HSE06 predicts that Ir$_{2}$Ni (P$\bar{3}$m1, #164) (+0.75% equibiaxial strain in (11$\bar{2}$0)) has an electronic density of states near the Fermi level (within about 0.2 eV) of 0.725 states/eV per atom, a Fermi velocity averaged over the Fermi surface of 6.208 10⁵ m/s, an elastic strain energy of 3.202 meV per atom and an average in-plane normal stress (+ tensile, − compressive) of 5.087 GPa.
PBEsol predicts that EuAu (Cmcm) (+1.6% biaxial strain in the (001) plane) has an electronic density of states near the Fermi level (within about 0.2 eV) of 2.238 states/eV per atom, a Fermi velocity averaged over the Fermi surface of 1.460 10⁵ m/s, a spin polarization near the Fermi level of 75.10 %, a maximum local spin moment of 6.578 μ_B, an elastic strain energy of 2.109 meV per atom and an average in-plane normal stress (+ tensile, − compressive) of 1.008 GPa.
r2SCAN gives B$_{5}$N$_{4}$As (Imm2, #44) an electronic density of states near the Fermi level (within about 0.2 eV) of 0.017 states/eV per atom.
r2SCAN+rVV10 predicts that MnGa$_{4}$ (Im$\bar{3}$m, #229) (under +3% shear between [110] and [001]) (remark: not the ground state) has an electronic density of states near the Fermi level (within about 0.2 eV) of 0.280 states/eV per atom, a spin polarization near the Fermi level of 67.10 %, a maximum local spin moment of 1.120 μ_B, an elastic strain energy of 3.507 meV per atom and a τ of 2.231 GPa. Measurements on MnGa4 (Im-3m) find an ordered moment of 0.8 μB (for Mn, at 1.5 K, by neutron powder diffraction, on a polycrystal).